ScBiO2Te [I4mm]; PBE; softest optical mode frequency at q = 0 (negative if unstable): 39.29 cm⁻¹; average ε_∞: 13.27; long-wavelength index of refraction (isotropic average): 3.643
SrAl2Si2 [P-3m1], -1% uniaxial strain along [0001]; CHGNet 0.3.0 (machine-learned potential); volume: 23.0 Å^3/atom
Ba3ZrTi2O9 [P4/mmm], -3.6% biaxial strain in the (001) plane, other dimensions held; WC; electron effective mass: 0.56 m₀
anatase TiO2 [I41/amd], +3% biaxial strain in the (001) plane; Buckingham (force field); volume: 11.7 Å^3/atom; vs observed: unstrained TiO2 (I41/amd): volume 11.36 Å³/atom (diffraction)
paraelectric LiTaO3; HSE06@PBE; calculated band gap: 5.21 eV; vs observed: LiTaO3 (R3c): band gap 4.7 eV
rutile NbO2 [P42/mnm]; PBE+U; DOS near E_F (about ±0.2 eV): 0.505 states/eV per atom
C [Fd-3m]; TPSS; volume: 5.7 Å^3/atom; vs observed: volume 5.67 Å³/atom (diffraction)
AgF [Pm-3m]; SCAN (remark: doubtful); DOS near E_F (about ±0.2 eV): 0.057 states/eV per atom
BiScO3 [R3c], on the lattice of BiFeO3; HSEsol; calculated direct gap E_g,dir: 4.056 eV
ordered Na0.5Li0.5I3O8 [P-4], +1.6% biaxial strain in the (100) plane; PBE (remark: doubtful: the cells may differ in a second way, such as a distortion that only some of them made, so their differences needn't come from the stated change); electron effective mass: 1.32 m₀
AlYO3 [P3m1], at 4 GPa; PBEsol; volume: 11.3 Å^3/atom; vs observed: AlYO3 (P63/mmc) at ambient pressure: volume 12.34 Å³/atom (diffraction)
ordered PtNiGe0.5Si1.5 [Pm], +2% biaxial strain in the (100) plane, other dimensions held; MACE-MPA-0 (machine-learned potential); energy relative to the unstrained structure: 10.46 meV per atom; average of the two in-plane principal stresses (tension taken as positive): 5.562 GPa